Calculated properties

2H-MoTe2 in P63/mmc, sheet, 2 layers
functional: DFT (LDA)
EA: 4.12 eV
experimental value: MoTe2 (P63/mmc): electron affinity 4.14 eV (film, 5.6 nm, UPS valence edge combined with the Tauc gap)